Hg₃S₇Zn₄ (space group I4̄m2)
functional: DFT-PBEsol
electron band mass: 0.09 m0

Ag₃Ga (space group Pm3̄m)
functional: optB88-vdW
average volume per atom: 17.5 Å3/atom

InNSc₂Y (space group P4/mmm)
functional: DFT-PBEsol
average DOS within approximately ±0.4 eV of the Fermi level: 0.471 states/eV per atom

F₃K₃MoO₃ (space group R3)
functional: DFT (r2SCAN)
ΔE_f: -2.68 eV/atom

Hg₆S₂Se₃Te (space group P3m1)
functional: PBE0
remark: doubtful: the run may have ended in a false, metastable or unconverged electronic or spin state
calculated minimum vertical band gap: 0.754 eV

IrO₆PbRu (space group P312), at a pressure of 8 GPa
functional: hybrid DFT (HSE06)
remark: doubtful
net spin moment: 0.11 μB/atom

Cl₆InRbSn (space group P312)
functional: PET-MAD-S 1.6 (machine-learned potential)
elastic stiffness c11: 24.30 GPa
elastic stiffness c12: 23.57 GPa
elastic stiffness c13: 10.46 GPa
elastic stiffness c33: 10.63 GPa
elastic stiffness c44: 6.75 GPa

delafossite copper gallium oxide (space group R3̄m)
functional: r2SCAN+D3(BJ)-ATM
calculated minimum vertical band gap: 2.231 eV
observed: CuGaO2 (Pna21): band gap 1.47 eV (powder, diffuse reflectance absorption edge)

Ba₂Cd₂Cu₂S₅ (space group C2/m)
functional: DFT (LDA)
hole conductivity effective mass (directional harmonic mean): 0.555 m0

In2PbI4 (space group C2/m)
functional: DSH
calculated minimum vertical band gap: 2.782 eV

Y6Al2C (space group Fm-3m)
functional: SCAN+rVV10
average volume per atom: 25.1 Å3/atom

Cu₂InPd (space group P4/mmm)
functional: DFT-PBEsol
remark: without LO-TO splitting
highest-frequency Γ mode without LO–TO splitting: 214 cm^-1

Ga₆InP₇ (space group R3m)
functional: DFT (r2SCAN)
average volume per atom: 21.0 Å3/atom

S₂Se₂SnTi (space group Pm), at a pressure of 6 GPa
functional: rVV10
average DOS within approximately ±0.2 eV of the Fermi level: 0.288 states/eV per atom

BaLa₂S₅Zn (space group I4/mcm)
functional: DFT-PBEsol
average volume per atom: 23.3 Å3/atom
observed: volume 24.20 Å³/atom (diffraction)

BiClHg₃I₂ (space group Pm)
functional: r2SCAN+SOC
average volume per atom: 37.7 Å3/atom

Cu2NiSiO4 (space group P2/m), +1.6% uniaxial strain along [001], other dimensions held
functional: hybrid DFT (HSE06)
net spin moment: 0.25 μB/atom

Ge₃Mn₄PbSr₂ (space group Amm2)
functional: DFT (r2SCAN)
remark: doubtful: it relaxed to a cell whose proportions differ from the given one's by over 8%
ΔE_f: -0.40 eV/atom

L12 Pt₃V
functional: optB86b-vdW+SOC
average DOS within approximately ±0.4 eV of the Fermi level: 1.063 states/eV per atom
maximum spin magnetic moment on a single atom: 1.392 μB
largest absolute orbital contribution to an atom's magnetic moment: 0.036 μB
observed: Pt3V (phase not stated): ordered moment 1 μB (for V, 1.7 K, atomically ordered)

HfRh₉V₂ (space group P3̄m1), biaxial ε_∥ = -0.8%, (0001) plane
functional: MACE-MPA-0 (machine-learned potential)
remark: without LO-TO splitting
highest-frequency Γ mode without LO–TO splitting: 242 cm^-1

Al₂CdSe₂Te₂ (space group C2)
functional: hybrid DFT (HSE06)
calculated minimum vertical band gap: 2.440 eV

SrMg2Si2 (space group I4/mmm)
functional: DFT (LDA)
average DOS within approximately ±0.2 eV of the Fermi level: 0.330 states/eV per atom

BiCs₂PSr₂ (space group P4mm), biaxial ε_∥ = +1.5%, (100) plane
functional: DFT-PBEsol
remark: doubtful
orientationally averaged electronic relative permittivity ε_r,∞: 6.697
direction-averaged n(0): 2.588

HfNiRuSi₂ (space group I4̄m2)
functional: DFT-PBEsol
remark: without LO-TO splitting
highest-frequency Γ mode without LO–TO splitting: 542 cm^-1

SrZn₂ (space group P4/nmm)
functional: DFT (r2SCAN)
theoretical density: 4.900 g cm⁻³
mean nearest-neighbour distance: 2.834 Å
a-axis lattice constant: 4.474 Å
c-axis lattice parameter: 7.393 Å
⟨d_NN⟩ (Zn site, 4-fold coordination): 2.613 Å

AuCuPt₄Sn₂ (space group Amm2)
functional: SOGGA
ΔE_f: -0.29 eV/atom

Pd₅Tl (space group Cmmm)
functional: DFT (r2SCAN)
average volume per atom: 16.0 Å3/atom

Ag2TeI6 (space group R-3)
functional: optB88-vdW
ΔE_f: -0.54 eV/atom

As₂In₃Sb (space group I4̄m2)
functional: DFT (r2SCAN)
average volume per atom: 30.7 Å3/atom

Zn2ZrO4 (space group Pbam)
functional: M06
calculated minimum vertical band gap: 5.148 eV

Br₄CaCl₂Mn (space group C2)
functional: rVV10
ΔE_f: -1.49 eV/atom

potassium nitrite (KNO₂) (space group Imm2)
functional: DFT (r2SCAN)
ΔE_f: -0.99 eV/atom
observed: KNO2 (rhombic): formation enthalpy -88.39 kcal/mol (298 K)